Calculations on CoAuIn$_{4}$ [R-3m, no. 166] with GGA-PBE yield a theoretical band gap of 0.0 eV.

Calculations on ordered Zr$_{0.25}$Ti$_{0.75}$Si [Pm, no. 6] (-3% [010] uniaxial strain) with GGA-PBE yield an electronic density of states near the Fermi level (within about 0.2 eV) of 0.335 states/eV per atom, an energy difference ΔE with respect to the unstrained lattice of 9.461 meV per atom and a longitudinal stress in uniaxial tension (+) or compression (−) of -6.036 GPa.

Calculations on Al$_{2}$B$_{4}$N$_{3}$As$_{3}$ [Amm2, no. 38] (with the lattice vectors of Al$_{2}$B$_{4}$N$_{3}$P$_{3}$) with HSEsol yield a theoretical band gap of 0.9 eV.

With SevenNet-l3i5 (machine-learned potential), we obtain for Bi$_{2}$FeNiO$_{6}$ [R3, no. 146] (+1.5% [0001] uniaxial strain) an energy difference ΔE with respect to the unstrained lattice of 0.452 meV per atom and a longitudinal stress in uniaxial tension (+) or compression (−) of 0.776 GPa.

Experiment gives unstrained FeP4 (monoclinic, P21/c) a band gap of 0.32 eV (300 K, thermal gap, twice the resistivity activation energy, resistivity vs temperature). With HSEsol, we obtain for β-iron tetraphosphide (biaxial ε$_{∥}$ = -4.5%, (001) plane) a theoretical lowest direct bandgap of 2.058 eV.

Calculations on monoclinic lanthanum borate (-2% [001] uniaxial strain) with PBE+D3 yield a CBM effective mass of 2.86 m0.

Calculations on Ce$_{2}$YScO$_{6}$ [P3m1, no. 156] with LAK yield a max. atomic spin moment m$_{s}$ of 0.990 μB.

Calculations on YInN$_{2}$ [R-3m, no. 166] with RPBE yield a CBM effective mass of 0.17 m0.

Calculations on Sn4SiGe3 [P3m1] with GGA-PBE yield an electronic density of states near the Fermi level (within about 0.2 eV) of 0.035 states/eV per atom.

Calculations on HgZnS2 [P3m1] (at 2 GPa) with DFT-LDA yield an a-axis length of 3.866 Å, a unit-cell parameter c of 32.50 Å, a volumetric mass density of 6.517 g/cc, a mean distance to the closest neighbouring atom of 2.350 Å, a shortest Zn nearest-neighbour distance of 2.265 Å and a longest Zn–neighbour distance in the first coordination sphere of 2.335 Å.

In experiments on Ge2Bi2Te5 (P-3m1), the formation enthalpy is -0.2418 eV/atom (powder, 298 K, EMF of concentration cells). Calculations on Ge$_{2}$Bi$_{2}$Te$_{5}$ [R3m, no. 160] with SCAN (remark: doubtful: it includes the strain energy of another functional's geometry) yield a formation enthalpy of -0.1 eV per atom.

Calculations on ZrNbN$_{2}$ [P-6m2, no. 187] (+4.5% uniaxial deformation along [11-20], cell otherwise fixed) with GGA-PBE yield a lowest zone-center optical phonon frequency (negative if imaginary) of 125.6 cm-1.